Cs2KYF6 (Fm-3m): theory against experiment

Lattice constant a: lab: 9.455 Å (single crystal, 293 K, single-crystal X-ray diffraction) | calculated: DFT-LDA 9.18 Å
Volume: lab: 21.06 Å³/atom (diffraction) | calculated: SevenNet-0 (machine-learned potential) 22.22 Å³/atom; HSE06 hybrid DFT 21.58 Å³/atom; r2SCAN+rVV10 20.5 Å³/atom; DFT (PBE) 22.12 Å³/atom; r2SCAN0 20.79 Å³/atom; r2SCAN meta-GGA 21 Å³/atom; DFT-LDA 19.34 Å³/atom